{"formula": "PdPtGeSi", "sg": "Pm", "case": "uniaxially strained by -2.4% along [001]", "xc": "GGA-PBE", "volume [Å³ per atom]": 16}
{"formula": "ordered KTa₀.₅Nb₀.₅O₃", "sg": "Fm-3m", "xc": "LDA", "volume [Å³ per atom]": 12}
{"formula": "ordered SnSe₁.₂₅S₀.₇₅", "sg": "Cm", "case": "-1% (010) biaxial strain", "xc": "GGA-PBEsol", "volume [Å³ per atom]": 25}
{"formula": "Au7Ag3Sn2Bi3", "sg": "P3m1", "xc": "optB88-vdW", "volume [Å³ per atom]": 24}
{"formula": "WVSn2S8", "sg": "C2/m", "xc": "GGA-PBEsol", "volume [Å³ per atom]": 22}
{"formula": "TiMoCo₄", "sg": "F-43m", "xc": "PET-OMat-S (machine-learned potential)", "volume [Å³ per atom]": 12}
{"formula": "FePI", "sg": "Pmn2₁", "xc": "r²SCAN", "volume [Å³ per atom]": 18}
{"formula": "Ti4W3IrSi8", "sg": "Pm", "xc": "GGA-PBEsol", "volume [Å³ per atom]": 14}
{"formula": "Zr₂Ta₃C₅", "sg": "R-3m", "case": "-1.2% (0001) biaxial strain", "xc": "MACE-MPA-0 (machine-learned potential)", "volume [Å³ per atom]": 12}
{"formula": "α-SnO", "sg": "P4/nmm", "case": "-1.5% (001) biaxial strain", "xc": "PBE+D3(BJ)", "volume [Å³ per atom]": 17, "experimental value": "unstrained SnO (P4/nmm): volume = 17.48 Å³/atom (diffraction)"}
{"formula": "Na3YBr6", "sg": "Fm-3m", "case": "at 2 GPa", "xc": "GGA-PBEsol", "volume [Å³ per atom]": 31}
{"formula": "YAlO₃", "sg": "I4/mcm", "xc": "vdW-DF-cx", "volume [Å³ per atom]": 10, "experimental value": "YAlO3 (P63/mmc): volume = 12.34 Å³/atom (diffraction)"}
{"formula": "LiNbO3", "sg": "C2/m", "case": "-1.6% uniaxial strain along [100]", "xc": "GGA-PBEsol", "volume [Å³ per atom]": 12, "experimental value": "unstrained LiNbO3 (R3c): volume = 10.62 Å³/atom (293 K, diffraction)"}
{"formula": "SiO₂", "sg": "P6₂22", "xc": "GGA-PBEsol", "volume [Å³ per atom]": 14, "experimental value": "volume = 13.23 Å³/atom (diffraction)"}
{"formula": "hexagonal-diamond Ge", "sg": "P6₃/mmc", "case": "+2.4% (10-10) biaxial strain", "xc": "Tersoff (force field)", "volume [Å³ per atom]": 23, "experimental value": "unstrained Ge (Fd-3m): volume = 22.64 Å³/atom (298 K, diffraction)"}
{"formula": "TaMoGeSi₃", "sg": "Amm2", "xc": "GGA-PBEsol", "volume [Å³ per atom]": 14}